Computed values

Hf2TiS6 (Immm, no. 71); DFT (PBE); electronic density of states near the Fermi level (within about 0.2 eV) 0.447 states/eV per atom; degree of spin polarisation around E_F 57.57 %; maximum spin magnetic moment on a single atom 0.280 Bohr magnetons
CsCl-type NiAl; rSCAN; electronic density of states near the Fermi level (within about 0.2 eV) 0.397 states/eV per atom; average v_F 7.627 10⁵ m/s
NbReS2Se2 (R3m), at 2 GPa; DFT (PBE); electronic density of states near the Fermi level (within about 0.2 eV) 0.525 states/eV per atom
AuGa2 (P-3m1); PBE+SOC; electronic density of states near the Fermi level (within about 0.2 eV) 0.313 states/eV per atom
ZrVN2 (R-3m), at 6 GPa; DFT-LDA; electronic density of states near the Fermi level (within about 0.2 eV) 0.470 states/eV per atom; average v_F 4.623 10⁵ m/s
InGeSbTe4 (I-4m2, no. 119); DFT-LDA; electronic density of states near the Fermi level (within about 0.2 eV) 0.418 states/eV per atom
TaTiC2 (P4/mmm), +0.8% uniaxial strain along [100]; DFT (PBE); electronic density of states near the Fermi level (within about 0.2 eV) 0.301 states/eV per atom; average v_F 6.933 10⁵ m/s; energy relative to the unstrained structure 1.015 meV atom⁻¹; uniaxial stress (tension positive) 4.001 GPa
MgSnSb2 (R3m); DFT-LDA (remark: doubtful); electronic density of states near the Fermi level (within about 0.2 eV) 0.170 states/eV per atom
LaBiTi2O6 (P4/mmm, no. 123), at 8 GPa; DFT (PBE); electronic density of states near the Fermi level (within about 0.2 eV) 0.559 states/eV per atom
Au (Fm-3m); DFT-LDA; electronic density of states near the Fermi level (within about 0.2 eV) 0.272 states/eV per atom; average v_F 13.87 10⁵ m/s; Hill shear modulus 24.33 GPa; aggregate Young's modulus Y (VRH) 70.03 GPa; C11 201.9 GPa; C12 187.8 GPa; vs lab value: shear modulus 27 GPa (fcc), Young's modulus 79 GPa, C11 186 GPa (fcc), C12 162.98 GPa (single crystal, 296.5 K)
NbSnS2Se2 (P3m1, no. 156); PBE+D3(BJ); electronic density of states near the Fermi level (within about 0.2 eV) 0.389 states/eV per atom
AgSi2 (I4/mcm), on the lattice of CuSi2; optB86b-vdW; electronic density of states near the Fermi level (within about 0.2 eV) 0.427 states/eV per atom
ScTa2Fe (P4/mmm, no. 123); r²SCAN+rVV10; electronic density of states near the Fermi level (within about 0.2 eV) 0.734 states/eV per atom; average v_F 3.726 10⁵ m/s; degree of spin polarisation around E_F -4.80 %; maximum spin magnetic moment on a single atom 1.472 Bohr magnetons
MnFe2Pd3 (P4/mmm), +1.5% shear strain between [001] and [100]; DFT-LDA; electronic density of states near the Fermi level (within about 0.2 eV) 0.732 states/eV per atom; degree of spin polarisation around E_F -55.08 %; maximum spin magnetic moment on a single atom 3.461 Bohr magnetons; energy relative to the unstrained structure 0.996 meV atom⁻¹; shear stress 1.637 GPa
TiMoS4 (P-6m2, no. 187); rev-vdW-DF2 (remark: doubtful: the average over energy may be far from the value at the Fermi level itself, and can even change the other way); electronic density of states near the Fermi level (within about 0.2 eV) 0.204 states/eV per atom
Si4GeC3 (Cm, no. 8), +0.75% uniaxial strain along [010]; DFT (PBE); electronic density of states near the Fermi level (within about 0.2 eV) 0.126 states/eV per atom; uniaxial stress (tension positive) 1.358 GPa
VWN2 (Pmm2, no. 25), +2.4% biaxial strain in the (001) plane, other dimensions held; DFT (PBEsol); electronic density of states near the Fermi level (within about 0.2 eV) 0.499 states/eV per atom; energy relative to the unstrained structure 30.32 meV atom⁻¹; average in-plane stress (tensile positive) 20.94 GPa
RbAu5 (P6/mmm), +5.4% shear strain between [1-100] and [11-20]; r2SCAN meta-GGA; electronic density of states near the Fermi level (within about 0.2 eV) 0.202 states/eV per atom; energy relative to the unstrained structure 4.994 meV atom⁻¹; shear stress 1.363 GPa
Nb4ZrN5 (R-3m); r2SCAN meta-GGA; electronic density of states near the Fermi level (within about 0.2 eV) 0.416 states/eV per atom
CoCuGeSi (Pmc21), -1.2% uniaxial strain along [010]; AM05; electronic density of states near the Fermi level (within about 0.2 eV) 0.300 states/eV per atom; energy relative to the unstrained structure 0.788 meV atom⁻¹; uniaxial stress (tension positive) -1.583 GPa
PdGeO2 (R-3m), -1.2% biaxial strain in the (0001) plane; DFT (PBEsol); electronic density of states near the Fermi level (within about 0.2 eV) 0.651 states/eV per atom; average v_F 2.341 10⁵ m/s; energy relative to the unstrained structure 2.267 meV atom⁻¹; average in-plane stress (tensile positive) -2.260 GPa
tetragonal Fe2As (P4/nmm, no. 129); DFT (PBE); electronic density of states near the Fermi level (within about 0.2 eV) 0.921 states/eV per atom; degree of spin polarisation around E_F -71.04 %; maximum spin magnetic moment on a single atom 2.498 Bohr magnetons; vs lab value: ordered moment 1.28 μB (Cu2Sb type, for Fe, site M(I))
LaMnSi2 (Cmcm, no. 63), +2.4% biaxial strain in the (100) plane; DFT (PBE); electronic density of states near the Fermi level (within about 0.2 eV) 0.408 states/eV per atom; degree of spin polarisation around E_F -12.39 %; maximum spin magnetic moment on a single atom 2.016 Bohr magnetons; energy relative to the unstrained structure 11.32 meV atom⁻¹; average in-plane stress (tensile positive) 3.936 GPa; vs lab value: unstrained LaMnSi2 (Cmcm): ordered moment 2.07 μB (for Mn, 2 K, neutron powder diffraction)
Ti2CSn MAX phase (P6_3/mmc, no. 194); DFT-LDA; electronic density of states near the Fermi level (within about 0.2 eV) 0.466 states/eV per atom